DFT results

Within GGA-PBE, Li2NbBiO6 in R-3 (under uniaxial strain of +3% in the [0001] direction) is found to have a hole eff. mass (directional harmonic avg.) of 2.317 m₀.

Within GGA-PBEsol, a sheet of Zr2S2SeTe (remark: doubtful) is found to have a density of electronic states g(E) within roughly 0.2 eV on either side of the Fermi level of 0.132 states/eV per atom.

Co2Ni in Cm (+1% uniaxial strain along [001]) was studied in r²SCAN, where its a-axis length equals 9.084 Å, its lattice constant b equals 2.451 Å, its cell length c equals 5.945 Å, its crystallographic density D_x equals 9.176 g/cm^3, its mean nearest-neighbour (NN) spacing equals 2.445 Å and its minimum first-shell distance around Co equals 2.439 Å.

Co2NiSn2S2 in C2/m (under uniaxial strain of +2% in the [001] direction) was studied in GGA-PBE, where its density of electronic states g(E) within roughly 0.2 eV on either side of the Fermi level equals 0.867 states/eV per atom, its energy relative to the unstrained structure equals 2.354 meV/atom and its applied uniaxial stress (σ > 0 for tension) equals 2.283 GPa.

Within LDA, PZT 50/50 (Pb2ZrTiO6) in I4/m (ε_biax = +3% in the (001) plane) is found to have a hole eff. mass (directional harmonic avg.) of 0.582 m₀, an energy relative to the unstrained structure of 20.57 meV/atom and a direction-averaged in-plane stress σ_ip (positive for tension) of 8.669 GPa.

Within r2SCAN+rVV10, La3TaO7 in C2221 (remark: doubtful) is found to have a conduction-band effective mass of 1.34 m₀.

fluorite thoria was studied in r2SCANh+SOC, where its theoretical bandgap energy equals 5.81 eV. In the lab, ThO2 (Fm-3m) shows a band gap of 5.4 eV (fluorite (cubic), single crystal, spectroscopic ellipsometry).

Within GGA-PBEsol, Sc3GaAlN5 in I4mm (ε_biax = +0.75% in the (001) plane) is found to have a cell volume per atom of 10.5 Å^3/atom.

Al4HfZrC5 in R3m was studied in GGA-PBE, where its formation energy from the elements equals -0.44 eV per atom.

Within GGA-PBE, paraelectric hexagonal YMO (ε_biax = -1% in the (10-10) plane) is found to have a magnetization M of 0.80 μB/atom. Measurements on YMnO3 (hexagonal, P63cm) find a saturation moment per atom of 0.04 μB (in a saturating field, average per Mn over oxygen-deficient strained film on Al2O3 with coexisting ferromagnetic and antiferromagnetic regions, SQUID magnetometry).

Se in P3121 (-3% biaxial strain in the (0001) plane) was studied in LDA, where its energy relative to the unstrained structure equals 8.255 meV/atom and its direction-averaged in-plane stress σ_ip (positive for tension) equals -1.735 GPa.

LiNi5O5F in P4/mmm was studied in PBE+U, where its largest local magnetic moment (spin contribution) equals 1.750 μB.

Within GGA-PBE, MgCo6Ge6 in P6/mmm is found to have a density of electronic states g(E) within roughly 0.4 eV on either side of the Fermi level of 0.554 states/eV per atom.

YGdO3 in P3m1 (under uniaxial strain of -2% in the [1-100] direction) was studied in GGA-PBEsol, where its largest local magnetic moment (spin contribution) equals 6.774 μB, its energy relative to the unstrained structure equals 1.798 meV/atom and its applied uniaxial stress (σ > 0 for tension) equals -2.052 GPa.

Within HSE06@PBE, Cd4ZnSe5 in Imm2 is found to have a theoretical bandgap energy of 1.35 eV.

Within GGA-PBE, In3Li5O4 in C2/m is found to have a density of electronic states g(E) within roughly 0.4 eV on either side of the Fermi level of 0.192 states/eV per atom.

Within GGA-PBEsol, HfSi5N8 in Pm (+1.2% biaxial strain in the (001) plane) is found to have a hole eff. mass (directional harmonic avg.) of 1.123 m₀, an energy relative to the unstrained structure of 3.487 meV/atom and a direction-averaged in-plane stress σ_ip (positive for tension) of 4.169 GPa.

Within r²SCAN, TaSi in Pnma is found to have a formation energy from the elements of -0.42 eV per atom.

HfGeTi2S8 in Pmm2 was studied in rVV10, where its formation energy from the elements equals -1.11 eV per atom.

Within r²SCAN, KLiNb2O6 in R3m (R3m atomic arrangement with 70% mixed pairs) is found to have a conduction-band effective mass of 2.98 m₀.

CdSnO2 in P4mm was studied in rev-vdW-DF2, where its cell volume per atom equals 17.4 Å^3/atom.

Within PET-OMat-S (machine-learned potential), YTl2GaSe4 in P2/m (remark: without LO-TO splitting) is found to have a highest-frequency Γ mode without LO–TO splitting of 194 cm^-1.

Within HSEsol, a sheet of MgFeClBr3 (+4% uniaxial strain in its plane, at right angles to a shortest lattice vector, other dimensions held) is found to have a largest local magnetic moment (spin contribution) of 3.624 μB.

Within SevenNet-0 (machine-learned potential), ScInSiGeO7 in P1 (ε_biax = +2.4% in the (001) plane) is found to have a cell volume per atom of 13.0 Å^3/atom.